How well do first-principles methods describe EuSc3(BO3)4 (C2/c)?

Volume. Calculations give 10.89 Å³/atom with r2SCAN meta-GGA. In the lab it is 10.93 Å³/atom (293 K, diffraction).